Computed values

Q: What does PET-OMat-S (machine-learned potential) give for GaPTe2 (R-3m)?
A: The elastic stiffness constant C44 is 41.77 GPa, the VRH Poisson's ratio is 0.306, the longitudinal acoustic velocity (polycrystalline average) is 3.945 km/s, the polycrystalline transverse sound velocity is 2.084 km/s and the θ_D from elastic constants is 238.1 K.

Q: What does PET-OMat-S (machine-learned potential) give for trigonal KYTe2 (P-3m1, no. 164)?
A: The elastic stiffness constant C44 is 14.55 GPa, the VRH Poisson's ratio is 0.250, the longitudinal acoustic velocity (polycrystalline average) is 3.331 km/s, the polycrystalline transverse sound velocity is 1.923 km/s and the θ_D from elastic constants is 191.5 K.

Q: What does SevenNet-l3i5 (machine-learned potential) give for tetragonal AgHg2GaSe4 (I-42m, no. 121)?
A: The elastic stiffness constant C44 is 18.44 GPa, the VRH Poisson's ratio is 0.364, the longitudinal acoustic velocity (polycrystalline average) is 3.094 km/s, the polycrystalline transverse sound velocity is 1.428 km/s and the θ_D from elastic constants is 157.1 K.

Q: What does DFT-PBEsol give for trigonal Cd2HgS2Te (P3m1, no. 156)?
A: The elastic stiffness constant C44 is 12.38 GPa, the VRH Poisson's ratio is 0.368, the longitudinal acoustic velocity (polycrystalline average) is 3.413 km/s, the polycrystalline transverse sound velocity is 1.559 km/s and the θ_D from elastic constants is 172.6 K.

Task: estimate the HSE12 result for AuAgZnIn (F-43m).
Answer: elastic stiffness constant C44 36.54 GPa and VRH Poisson's ratio 0.430

Q: What does PET-OMat-S (machine-learned potential) give for rhombohedral MgSc2SiO6 (R-3, no. 148)?
A: The elastic stiffness constant C44 is 73.65 GPa, the VRH Poisson's ratio is 0.242, the longitudinal acoustic velocity (polycrystalline average) is 8.103 km/s, the polycrystalline transverse sound velocity is 4.725 km/s and the θ_D from elastic constants is 720.0 K.

Task: estimate the PET-MAD-S 1.6 (machine-learned potential) result for hexagonal NbIrZn (P-6m2, no. 187).
Answer: elastic stiffness constant C44 22.67 GPa, VRH Poisson's ratio 0.366, longitudinal acoustic velocity (polycrystalline average) 4.632 km/s, polycrystalline transverse sound velocity 2.131 km/s and θ_D from elastic constants 288.5 K

Task: estimate the PET-OMat-S (machine-learned potential) result for hexagonal TaWPt6 (P-6m2, no. 187).
Answer: elastic stiffness constant C44 83.19 GPa, VRH Poisson's ratio 0.337, longitudinal acoustic velocity (polycrystalline average) 4.373 km/s, polycrystalline transverse sound velocity 2.167 km/s and θ_D from elastic constants 289.1 K

Q: What does DFT (r2SCAN) give for hexagonal MgCoMn3O8 (P63mc, no. 186) (remark: not the ground state)?
A: The elastic stiffness constant C44 is 54.53 GPa, the highest phonon frequency at q = 0 for the cell used in the calculation is 726.0 cm⁻¹, the largest on-site spin moment is 2.642 Bohr magnetons, the mixing enthalpy with respect to P63mc Mg2Mn3O8 and P63mc Co2Mn3O8 is -9.902 meV atom⁻¹, the VRH Poisson's ratio is 0.301 and the longitudinal acoustic velocity (polycrystalline average) is 7.544 km/s.

Q: What does SevenNet-0 (machine-learned potential) give for Co2Zn2Ge (P-3m1)?
A: The elastic stiffness constant C44 is 34.53 GPa, the VRH Poisson's ratio is 0.344, the longitudinal acoustic velocity (polycrystalline average) is 4.555 km/s, the polycrystalline transverse sound velocity is 2.224 km/s and the θ_D from elastic constants is 310.3 K.

Task: estimate the GAM result for tetragonal RuGa2 (I4/mmm, no. 139).
Answer: elastic stiffness constant C44 170.2 GPa, VRH Poisson's ratio 0.207, longitudinal acoustic velocity (polycrystalline average) 5.911 km/s, polycrystalline transverse sound velocity 3.593 km/s and θ_D from elastic constants 487.8 K
Experiment gives RuGa2 (orthorhombic TiSi2 type, Fddd) a Debye temperature of 450 K (ceramic, from elastic constants, ultrasonic pulse echo).

Task: estimate the MACE-MPA-0 (machine-learned potential) result for Cu2ZrAs2 (P-3m1).
Answer: elastic stiffness constant C44 8.31 GPa, VRH Poisson's ratio 0.379, longitudinal acoustic velocity (polycrystalline average) 4.364 km/s, polycrystalline transverse sound velocity 1.926 km/s and θ_D from elastic constants 250.2 K

Task: estimate the PET-MAD-S 1.6 (machine-learned potential) result for MgCd2ZnS4 (P3m1).
Answer: elastic stiffness constant C44 16.30 GPa, VRH Poisson's ratio 0.359, longitudinal acoustic velocity (polycrystalline average) 4.703 km/s, polycrystalline transverse sound velocity 2.203 km/s and θ_D from elastic constants 258.8 K

Task: estimate the DFT-PBEsol result for rhombohedral In3GaAsSb3 (R3m, no. 160).
Answer: elastic stiffness constant C44 20.94 GPa, VRH Poisson's ratio 0.288, empirically predicted hardness H_V 3.495 GPa, longitudinal acoustic velocity (polycrystalline average) 3.717 km/s, polycrystalline transverse sound velocity 2.027 km/s and θ_D from elastic constants 213.2 K

Task: estimate the SevenNet-l3i5 (machine-learned potential) result for trigonal AgTlSnF6 (P312, no. 149).
Answer: elastic stiffness constant C44 8.33 GPa, VRH Poisson's ratio 0.365, longitudinal acoustic velocity (polycrystalline average) 2.478 km/s, polycrystalline transverse sound velocity 1.141 km/s and θ_D from elastic constants 140.1 K

Task: estimate the PET-MAD-S 1.6 (machine-learned potential) result for rhombohedral InGa2BAs4 (R3m, no. 160).
Answer: elastic stiffness constant C44 36.86 GPa, VRH Poisson's ratio 0.257, empirically predicted hardness H_V 6.042 GPa, longitudinal acoustic velocity (polycrystalline average) 4.770 km/s, polycrystalline transverse sound velocity 2.727 km/s and θ_D from elastic constants 323.0 K

Task: estimate the PET-OMAD-S (machine-learned potential) result for tetragonal CsAgTe (P4/nmm, no. 129).
Answer: elastic stiffness constant C44 5.85 GPa, VRH Poisson's ratio 0.292, longitudinal acoustic velocity (polycrystalline average) 2.281 km/s, polycrystalline transverse sound velocity 1.237 km/s and θ_D from elastic constants 127.2 K

Task: estimate the PET-OMAD-S (machine-learned potential) result for tetragonal BeZn3S4 (P-4m2, no. 115).
Answer: elastic stiffness constant C44 52.77 GPa, VRH Poisson's ratio 0.289, longitudinal acoustic velocity (polycrystalline average) 5.850 km/s, polycrystalline transverse sound velocity 3.185 km/s and θ_D from elastic constants 404.6 K

Task: estimate the PET-MAD-S 1.6 (machine-learned potential) result for tetragonal K2PtF4 (P4/mmm, no. 123).
Answer: elastic stiffness constant C44 11.45 GPa, VRH Poisson's ratio 0.287, longitudinal acoustic velocity (polycrystalline average) 3.044 km/s, polycrystalline transverse sound velocity 1.664 km/s and θ_D from elastic constants 210.1 K

Q: What does HISS give for cubic ScAgZn2 (F-43m, no. 216)?
A: The elastic stiffness constant C44 is 55.06 GPa, the VRH Poisson's ratio is 0.339, the longitudinal acoustic velocity (polycrystalline average) is 4.359 km/s, the polycrystalline transverse sound velocity is 2.153 km/s and the θ_D from elastic constants is 280.3 K.

Task: estimate the MACE-MPA-0+D3(BJ) (machine-learned potential) result for Zn2SeTe (P3m1).
Answer: elastic stiffness constant C44 15.99 GPa, VRH Poisson's ratio 0.335, longitudinal acoustic velocity (polycrystalline average) 3.856 km/s, polycrystalline transverse sound velocity 1.923 km/s and θ_D from elastic constants 218.0 K

Q: What does SevenNet-l3i5 (machine-learned potential) give for rhombohedral LaPdNiZn (R3m, no. 160)?
A: The elastic stiffness constant C44 is 25.98 GPa, the VRH Poisson's ratio is 0.364, the longitudinal acoustic velocity (polycrystalline average) is 4.171 km/s, the polycrystalline transverse sound velocity is 1.929 km/s and the θ_D from elastic constants is 240.5 K.

Q: What does PET-MAD-S 1.6 (machine-learned potential) give for tetragonal ordered Sn0.5Ge0.5Se2 (P-42c, no. 112)?
A: The elastic stiffness constant C44 is 20.66 GPa, the VRH Poisson's ratio is 0.293, the longitudinal acoustic velocity (polycrystalline average) is 2.868 km/s, the polycrystalline transverse sound velocity is 1.551 km/s and the θ_D from elastic constants is 167.2 K.

Q: What does N12 give for trigonal Ga4B2As3Sb3 (P3m1, no. 156)?
A: The elastic stiffness constant C44 is 38.51 GPa, the VRH Poisson's ratio is 0.244, the empirically predicted hardness H_V is 6.120 GPa, the longitudinal acoustic velocity (polycrystalline average) is 4.656 km/s, the polycrystalline transverse sound velocity is 2.709 km/s and the θ_D from elastic constants is 317.8 K.

Task: estimate the SevenNet-l3i5 (machine-learned potential) result for hexagonal Mg2TiZn6 (P6/mmm, no. 191).
Answer: elastic stiffness constant C44 15.67 GPa, VRH Poisson's ratio 0.364, longitudinal acoustic velocity (polycrystalline average) 4.119 km/s, polycrystalline transverse sound velocity 1.902 km/s and θ_D from elastic constants 251.4 K

Q: What does PET-OMat-S (machine-learned potential) give for MgHg2ZnS4 (R3m)?
A: The elastic stiffness constant C44 is 17.64 GPa, the VRH Poisson's ratio is 0.338, the longitudinal acoustic velocity (polycrystalline average) is 3.907 km/s, the polycrystalline transverse sound velocity is 1.932 km/s and the θ_D from elastic constants is 223.3 K.

Q: What does PET-OMAD-S (machine-learned potential) give for trigonal Mo3AlCN (P-3m1, no. 164) (remark: doubtful: it relaxed to a cell whose proportions differ from the given one's by over 8%)?
A: The elastic stiffness constant C44 is 123.6 GPa, the VRH Poisson's ratio is 0.347, the longitudinal acoustic velocity (polycrystalline average) is 6.251 km/s, the polycrystalline transverse sound velocity is 3.026 km/s and the θ_D from elastic constants is 442.8 K.

Q: What does SevenNet-0 (machine-learned potential) give for tetragonal YRhInGa4 (P4/mmm, no. 123)?
A: The elastic stiffness constant C44 is 16.25 GPa, the VRH Poisson's ratio is 0.391, the longitudinal acoustic velocity (polycrystalline average) is 3.813 km/s, the polycrystalline transverse sound velocity is 1.611 km/s and the θ_D from elastic constants is 201.9 K.

Q: What does SevenNet-0 (machine-learned potential) give for Lu2Mg (P63/mmc)?
A: The elastic stiffness constant C44 is 8.10 GPa, the VRH Poisson's ratio is 0.409, the longitudinal acoustic velocity (polycrystalline average) is 2.796 km/s, the polycrystalline transverse sound velocity is 1.099 km/s and the θ_D from elastic constants is 122.9 K.

Q: What does Stillinger-Weber (force field) give for trigonal Cd3ZnS3Te (P3m1, no. 156)?
A: The elastic stiffness constant C44 is 28.70 GPa, the VRH Poisson's ratio is 0.295, the longitudinal acoustic velocity (polycrystalline average) is 4.714 km/s, the polycrystalline transverse sound velocity is 2.542 km/s and the θ_D from elastic constants is 287.6 K.

Q: What does PET-OMAD-S (machine-learned potential) give for rhombohedral Cd4HgS2Se3 (R3m, no. 160)?
A: The elastic stiffness constant C44 is 12.69 GPa, the VRH Poisson's ratio is 0.374, the longitudinal acoustic velocity (polycrystalline average) is 3.535 km/s, the polycrystalline transverse sound velocity is 1.586 km/s and the θ_D from elastic constants is 177.8 K.

Task: estimate the PET-OMat-S (machine-learned potential) result for CaZn3Ge (P4mm).
Answer: elastic stiffness constant C44 35.90 GPa, VRH Poisson's ratio 0.243, longitudinal acoustic velocity (polycrystalline average) 4.449 km/s, polycrystalline transverse sound velocity 2.592 km/s and θ_D from elastic constants 319.5 K